DFT results

compound & space group & method & volume [Å³/atom] & experiment \\
\hline
rhombohedral TlBiS2 & R-3m, No. 166 & PET-OMAD-S (machine-learned potential) & 26 & volume 26.59 Å³/atom (295 K, diffraction) \\